Benchmark for CsInTe2 (C2/c)

Volume
- calculated, vdW-DF2: 48.13 Å³/atom
- calculated, revPBE: 48.66 Å³/atom
- calculated, DFT (PBE): 45.74 Å³/atom
- calculated, r²SCAN+rVV10: 42.9 Å³/atom
- calculated, rev-vdW-DF2: 43.27 Å³/atom
- calculated, r²SCAN+D3: 43.28 Å³/atom
- calculated, optB88-vdW: 43.71 Å³/atom
- calculated, PBE0: 44.54 Å³/atom
- calculated, r2SCAN meta-GGA: 44.46 Å³/atom
- calculated, HSE06 hybrid DFT: 44.67 Å³/atom
- calculated, r²SCANh: 44.21 Å³/atom
- calculated, r²SCAN+D4: 43.71 Å³/atom
- calculated, RPBE: 49.48 Å³/atom
- calculated, DFT (PBEsol): 42.23 Å³/atom
- lab: 42.56 Å³/atom (293 K, diffraction)